Simulation summary

[r²SCAN] MgSb2O6 (magnesium antimonate) (space group P-31m): volume = 11.7 Å³/atom; vs measured: MgSb2O6 (P42/mnm): volume 10.97 Å³/atom (diffraction)
[HSEsol] MgLuKSe3 (space group Cmcm): computed least direct gap = 3.31 eV, computed band gap with spin-orbit coupling = 3.13 eV, density = 4.81 g/cm³, energy above competing phases = 66 meV/atom